When carbon dioxide (CO$_{2}$) (space group P4$_{2}$/mnm, #136) (at 1 GPa) is calculated with r²SCAN+rVV10, the c-axis length is 4.552 Å, the mass density is 1.942 g/cm³, the mean NN distance is 1.160 Å, the distance from carbon to the closest atom in its first coordination shell is 1.160 Å and the longest center-to-vertex distance in the C coordination polyhedron is 1.160 Å. As measured, CO2 (solid, Pa-3) at ambient pressure has a density of 1.6 g/cm³ (solid CO2, low temperature).
When ZnV$_{2}$O$_{4}$ (space group I4$_{1}$/amd, #141) (+2% biaxial strain in the (100) plane) is calculated with PBEsol, the c-axis length is 8.562 Å, the mass density is 5.238 g/cm³, the mean NN distance is 1.969 Å, the distance from vanadium to the closest atom in its first coordination shell is 1.999 Å, the longest center-to-vertex distance in the V coordination polyhedron is 2.040 Å and the lattice strain Δd/d$_{0}$ of the (100) planes is -1.834 %. Experiment gives unstrained ZnV2O4 (I41/amd) a = 5.953, c = 8.374 Å (1.8 K, neutron powder diffraction). Experiment gives unstrained ZnV2O4 (spinel, Fd-3m) a density of 5.16 g/cm³ (X-ray density).
When ScTe (space group P63/mmc) (-0.75% biaxial strain in the (10-10) plane) is calculated with r2SCAN, the c-axis length is 13.65 Å, the mass density is 5.680 g/cm³, the mean NN distance is 2.909 Å, the distance from tellurium to the closest atom in its first coordination shell is 2.887 Å, the longest center-to-vertex distance in the Te coordination polyhedron is 2.986 Å and the lattice strain Δd/d$_{0}$ of the (10-10) planes is 0.816 %. Experimentally, unstrained ScTe (P63/mmc) has a = 4.097, c = 13.602 Å (293 K, diffraction). Experimentally, unstrained ScTe (hexagonal, P63/mmc) has a density of 5.65 g/cm³ (298 K).
We ran HSE06 on CdGa4P4S (space group R3m) (-0.75% biaxial strain in the (10-10) plane) and found that its c-axis length is 48.12 Å, its mass density is 4.335 g/cm³, its mean NN distance is 2.361 Å, its distance from gallium to the closest atom in its first coordination shell is 2.289 Å, its longest center-to-vertex distance in the Ga coordination polyhedron is 2.372 Å and its lattice strain Δd/d$_{0}$ of the (10-10) planes is 0.465 %.
When LaAgW2O8 (space group I-4) (+1.5% uniaxial strain along [110]) is calculated with HSE06, the c-axis length is 11.59 Å, the mass density is 7.169 g/cm³, the mean NN distance is 1.909 Å, the distance from silver to the closest atom in its first coordination shell is 2.557 Å, the longest center-to-vertex distance in the Ag coordination polyhedron is 2.694 Å and the mean lateral strain ε$_{lat}$ is -0.495 %.
When HfTiZr2Ta4Ge4 (space group P4mm) (+1% uniaxial strain along [100]) is calculated with r2SCAN, the c-axis length is 14.67 Å, the mass density is 10.82 g/cm³, the mean NN distance is 2.744 Å, the distance from hafnium to the closest atom in its first coordination shell is 2.793 Å, the longest center-to-vertex distance in the Hf coordination polyhedron is 2.799 Å and the mean lateral strain ε$_{lat}$ is -0.422 %.
We ran HSE06 on NiAs-type magnesium telluride (-1% uniaxial strain along [1-100]) and found that its c-axis length is 6.839 Å, its mass density is 4.869 g/cm³, its mean NN distance is 2.947 Å, its distance from magnesium to the closest atom in its first coordination shell is 2.947 Å, its longest center-to-vertex distance in the Mg coordination polyhedron is 2.965 Å and its mean lateral strain ε$_{lat}$ is 0.245 %. As measured, unstrained MgTe (hexagonal, P63mc) has a density of 3.86 g/cm³.
When WInO4 (space group P-3m1) (-1% biaxial strain in the (10-10) plane) is calculated with HSE06, the c-axis length is 7.495 Å, the mass density is 5.359 g/cm³, the mean NN distance is 1.897 Å, the distance from tungsten to the closest atom in its first coordination shell is 1.736 Å, the longest center-to-vertex distance in the W coordination polyhedron is 1.792 Å and the lattice strain Δd/d$_{0}$ of the (10-10) planes is 0.662 %.
When ordered Mo$_{0.5}$W$_{0.5}$O$_{3}$ (space group P4mm, #99) (-3% biaxial strain in the (001) plane) is calculated with r2SCAN (remark: doubtful: two programs disagree under PBEsol), the c-axis length is 4.208 Å, the distance from molybdenum to the closest atom in its first coordination shell is 1.697 Å and the lattice strain Δd/d$_{0}$ of the (001) planes is 4.858 %.
When 4H-silver (-1% uniaxial strain along [0001]) is calculated with r2SCAN (remark: doubtful: the k-mesh, or the interpolation on it, may be too coarse), the c-axis length is 9.476 Å, the mean NN distance is 2.899 Å, the distance from silver to the closest atom in its first coordination shell is 2.899 Å and the longest center-to-vertex distance in the Ag coordination polyhedron is 2.901 Å. Experiment gives unstrained Ag (4H, P63/mmc) c = 10.11 Å.
We ran r2SCAN on Mg$_{4}$LaAl$_{3}$ (space group P4/mmm, #123) (-1% biaxial strain in the (100) plane) and found that its c-axis length is 9.032 Å, its mass density is 2.765 g/cm³, its mean NN distance is 2.804 Å, its distance from aluminum to the closest atom in its first coordination shell is 2.469 Å, its longest center-to-vertex distance in the Al coordination polyhedron is 2.814 Å and its lattice strain Δd/d$_{0}$ of the (100) planes is 0.684 %.
When 1T-vanadium disulfide (space group P-3m1, #164) (-1% biaxial strain in the (10-10) plane) is calculated with r²SCAN+D3(BJ), the c-axis length is 5.721 Å, the mass density is 3.851 g/cm³, the mean NN distance is 2.328 Å, the distance from vanadium to the closest atom in its first coordination shell is 2.328 Å, the longest center-to-vertex distance in the V coordination polyhedron is 2.336 Å and the lattice strain Δd/d$_{0}$ of the (10-10) planes is 0.248 %. As measured, unstrained VS2 (P-3m1) has a = 3.22, c = 5.75 Å.
We ran PBEsol on FeCu$_{12}$In$_{3}$ (space group P4/mmm, #123) (+4.5% uniaxial strain along [100]) and found that its c-axis length is 13.71 Å, its mass density is 9.166 g/cm³, its mean NN distance is 2.562 Å, its distance from iron to the closest atom in its first coordination shell is 2.447 Å, its longest center-to-vertex distance in the Fe coordination polyhedron is 2.773 Å and its mean lateral strain ε$_{lat}$ is -1.721 %.
When Ti$_{9}$Al$_{3}$C$_{2}$N (space group P-3m1, #164) (-3.6% biaxial strain in the (10-10) plane) is calculated with r2SCAN, the c-axis length is 6.934 Å, the mass density is 4.429 g/cm³, the mean NN distance is 2.198 Å, the distance from nitrogen to the closest atom in its first coordination shell is 2.014 Å, the longest center-to-vertex distance in the N coordination polyhedron is 2.086 Å and the lattice strain Δd/d$_{0}$ of the (10-10) planes is 3.287 %.
We ran r2SCAN on triuranium silicide (U$_{3}$Si) (space group I4/mcm, #140) (+0.8% biaxial strain in the (100) plane) and found that its c-axis length is 8.603 Å, its mass density is 16.10 g/cm³, its mean NN distance is 2.867 Å, its distance from uranium to the closest atom in its first coordination shell is 2.835 Å, its longest center-to-vertex distance in the U coordination polyhedron is 3.202 Å and its lattice strain Δd/d$_{0}$ of the (100) planes is -0.451 %. When unstrained U3Si (U3Si type, body-centered tetragonal, I4/mcm) is measured, a = 6.029, c = 8.697 Å. When unstrained U3Si (ε, tetragonal, I4/mcm) is measured, the density is 15.57 g/cm³ (298 K).
When WVO$_{4}$ (space group I4$_{1}$md, #109) (+3% uniaxial strain along [100]) is calculated with r2SCAN, the c-axis length is 5.554 Å, the mass density is 7.764 g/cm³, the mean NN distance is 1.943 Å, the distance from vanadium to the closest atom in its first coordination shell is 1.873 Å, the longest center-to-vertex distance in the V coordination polyhedron is 2.174 Å and the mean lateral strain ε$_{lat}$ is -0.606 %.